First-principles data

With DFT (LDA), we obtain for In2Au5Ag [I4/mmm, #139] (remark: doubtful: it includes the strain energy of another functional's geometry) a ΔE_f of -0.10 eV per atom.
Calculations on Cd2NH [R-3m, #166] with RPA@r2SCAN yield a ΔE_f of 0.58 eV per atom.
Calculations on platinum diantimonide [Fm-3m, #225] with DFT (PBEsol) yield a ΔE_f of -0.28 eV per atom. Experiment gives PtSb2 (Pa-3) a formation enthalpy of -159.6 kJ/mol (powder, high-temperature direct synthesis calorimetry).
Calculations on Ag2BaO2 [I4_1/amd, #141] with DFT (PBEsol) yield a ΔE_f of -1.16 eV per atom.
Calculations on Hg2Cd2PbSe5 [I-4m2, #119] with DFT (r2SCAN) yield a ΔE_f of -0.48 eV per atom.
With DFT (r2SCAN), we obtain for Ga7P3As2Sb2 [R3m, #160] a ΔE_f of -0.36 eV per atom.
With MACE-MPA-0 (machine-learned potential), we obtain for In2ScYN4 [Cmmm, #65] a ΔE_f of -0.76 eV per atom.
Calculations on InPdLaSr [F-43m, #216] with r2SCAN-L yield a ΔE_f of -0.50 eV per atom.